Task: estimate the r²SCAN result for delafossite CuCoO2 (R-3m).
Answer: atomic volume 9.8 Å³ per atom
Measurements on CuCoO2 (R-3m) find a volume of 10.05 Å³/atom (diffraction).